Computed values

DFT-r2SCAN predicts that Sn5C3 (P-43m) (remark: without LO-TO splitting) has a maximum zone-center phonon frequency (no LO-TO splitting) of 480 1/cm. DFT-PBEsol gives Ag₂CoSn (Pm, monoclinic) a cell volume per atom of 16.4 Å³ per atom. rev-vdW-DF2 gives MgZnSc₄O₈ (F4̄3m, cubic) ([001] axis strained by +2.4%, remaining dimensions unchanged) a directional harmonic mean hole mass ⟨1/mh*⟩⁻¹ of 1.069 mₑ. revTPSS predicts that Cd₄Zn₂S₃Se₃ (P3m1, trigonal) (remark: doubtful: it includes the strain energy of another functional's geometry) has an enthalpy of formation of -0.56 eV/atom. DFT-PBEsol predicts that NbSi₃C₂Ge₂ (P3m1, trigonal) has a crystal density of 4.607 g/cm^3, a ⟨dNN⟩ of 2.039 Å, an a of 3.376 Å, a cell length c of 12.65 Å and an average distance from the Nb site to its 3 nearest neighbors of 2.110 Å. DFT-r2SCAN predicts that L10 PdFe has a net magnetic moment μ of 1.72 μB/atom. When PdFe (disordered fcc, Fm-3m) is measured, the saturation moment per atom is 1.5 μB (298 K, atomically disordered). r2SCANh predicts that α-GaPO₄ (P3₁21, trigonal) has a calculated lowest direct band-gap energy E_dir of 6.169 eV. When it is measured, the band gap is 7.1 eV. SevenNet-l3i5 (machine-learned potential) predicts that LaYAl₂O₆ (I4̄2m, tetragonal) ([001] axis strained uniaxially by +1%) has a cell volume per atom of 10.8 Å³ per atom. DFT-PBEsol gives CoFe (R3̄m, rhombohedral) a cell volume per atom of 10.8 Å³ per atom. Measurements on CoFe (Pm-3m) find a volume of 11.66 Å³/atom (diffraction). DFT-PBE predicts that ZrSiO₄ (Cmmm, orthorhombic) (external pressure of 6 GPa) has a conduction-band effective mass of 0.58 mₑ. DFT-PBEsol predicts that luzonite-type InGa₃As₄ ((001) biaxial strain, ε = +1.2%) has an E(ε) − E(0) of 1.979 meV atom⁻¹ and a mean in-plane normal stress in the tension-positive convention of 1.082 GPa. DFT-PBE gives an atomically thin sheet of SnCdSe₂ (+3% uniaxial strain along the shortest lattice vector, other dimensions fixed) (remark: doubtful) an E_vac − E_VBM of 5.49 eV. DFT-r2SCAN predicts that CsCl-type PdAl (external pressure of 10 GPa) has an electronic density of states near the Fermi level (within about 0.2 eV) of 0.290 states/eV per atom, an average electron speed at the Fermi level of 10.54 10⁵ m/s and a Tm of 2245 K. As measured, PdAl (cubic, Pm-3m) at ambient pressure has a melting point of 1916 K (melting or decomposition, not distinguished). DFT (LDA) gives fluorite-type CoSi2 (Fm-3m) a cell volume per atom of 12.3 Å³ per atom. As measured, CoSi2 (Fm-3m) has a volume of 12.87 Å³/atom (diffraction). SevenNet-0 (machine-learned potential) predicts that CuPt-ordered Ga₂PAs (R3m, rhombohedral) has a cell volume per atom of 22.2 Å³ per atom. DFT-PBEsol gives CaIn₂Si₂ (P4mm, tetragonal) ((001) biaxial strain, ε = +1%) (remark: doubtful) an electronic density of states near the Fermi level (within about 0.2 eV) of 0.179 states/eV per atom. DFT-PBE predicts that an atomically thin sheet of Fe₂AsCl (remark: doubtful) has a work function of 5.22 eV. EAM (force field) gives Ag (Fm3̄m, cubic) ([001] axis strained uniaxially by -1%) an E(ε) − E(0) of 0.279 meV atom⁻¹ and a longitudinal stress in uniaxial tension (+) or compression (−) of -0.514 GPa. DFT (LDA) gives In₂GaNAs₂ (Imm2, orthorhombic) ((010) biaxial strain, ε = +2.4%) an electronic density of states near the Fermi level (within about 0.2 eV) of 0.110 states/eV per atom, an E(ε) − E(0) of 10.34 meV atom⁻¹ and a mean in-plane normal stress in the tension-positive convention of 3.223 GPa. DFT-r2SCAN gives Hf₃WTi₂N₆ (C2/m, monoclinic) (with the lattice vectors of Hf₃ZrTi₂N₆) an electronic density of states near the Fermi level (within about 0.4 eV) of 0.429 states/eV per atom. DFT (LDA) gives VSeTe (P6̄m2, hexagonal) ((0001) biaxial strain, ε = -3.6%) a net magnetic moment μ of 0.22 μB/atom. AM05 gives MgCoO₂ (Pmmm, orthorhombic) ((100) biaxial strain, ε = +2%) a maximum local spin moment of 2.289 μ_B. DFT-PBEsol gives ZrPdSi4 (Amm2) an electronic density of states near the Fermi level (within about 0.2 eV) of 0.513 states/eV per atom. PET-OMAD-S (machine-learned potential) predicts that PdPtSi₂ (Pmn2₁, orthorhombic) ((001) biaxial strain, ε = +1%) has an E(ε) − E(0) of 1.926 meV atom⁻¹ and a mean in-plane normal stress in the tension-positive convention of 2.210 GPa. PBE+U predicts that Sr₂Co₂SnO₇ (P4̄2₁m, tetragonal) has an enthalpy of formation of -2.16 eV/atom. SevenNet-0 (machine-learned potential) predicts that LuTaSe₄ (P4̄m2, tetragonal) (remark: without LO-TO splitting) has a maximum zone-center phonon frequency (no LO-TO splitting) of 225 1/cm. WC gives Ru₃Ni (P6̄m2, hexagonal) a minimum optical phonon frequency ω_min at the Γ point (imaginary modes negative) of 126.9 1/cm. DFT (LDA) predicts that K₂BrI (P4/mmm, tetragonal) has a conduction-band effective mass of 0.31 mₑ. PET-OMat-S (machine-learned potential) gives Fe₄PtNi₃ (P4/mmm, tetragonal) a C44 of 119.9 GPa, a νH of 0.279, a vL (polycrystal) of 5.247 km/s, a transverse wave speed cT in a polycrystalline solid of 2.903 km/s and a θD^el of 421.6 K. PET-OMat-S (machine-learned potential) predicts that rock-salt TiN ((001) biaxial strain, ε = +0.75%) has an E(ε) − E(0) of 2.004 meV atom⁻¹ and a mean in-plane normal stress in the tension-positive convention of 4.308 GPa. DFT-PBEsol predicts that Rb₂TeO₃ (C2/m, monoclinic) ((010) biaxial strain, ε = +1%) has an E(ε) − E(0) of 0.357 meV atom⁻¹ and a mean in-plane normal stress in the tension-positive convention of 0.351 GPa. PW91 gives D023 MnPd₃ (ferromagnetic (001) planes stacked antiferromagnetically) (remark: doubtful: it includes the strain energy of another functional's geometry) a ΔE vs. FM start of -66.60 meV per Mn atom.